| Compound | Symmetry | Theory | Remark | Magnetic moment per atom [Bohr magnetons per atom] | expt. |
|---|---|---|---|---|---|
| FeGaLa2O6 | R-3 | HSE | not the ground state | 0.50 | - |
| MnNb2 | I4/mcm | WC | - | 0.26 | - |
| O6RuTaV | P4_2nm | HLE17 | - | 0.11 | - |
| CoInMn2 | P4mm | SCAN | - | 2.18 | CoInMn2 (F-43m): saturation moment per atom 0.475 μB (polycrystal, 5 K, SQUID) |